Computed values

Within r²SCAN+U+rVV10, columbite-type nickel metavanadate is found to have a volume of 9.7 Å³ per atom. Experiment gives NiV2O6 (P-1) a volume of 10.88 Å³/atom (diffraction).
Ca2LaO2(AsO4) (Cmc21, No. 36) (spin-unpolarized) was studied in r2SCAN, where its volume equals 14.7 Å³ per atom.
thortveitite-type cadmium pyroarsenate was studied in r2SCAN, where its volume equals 13.8 Å³ per atom. When it is measured, the volume is 13.55 Å³/atom (293 K, diffraction).
Within r2SCAN, titanium nickel boride (Ti2Ni21B6) (Fm-3m, No. 225) (spin-unpolarized) is found to have a volume of 9.7 Å³ per atom.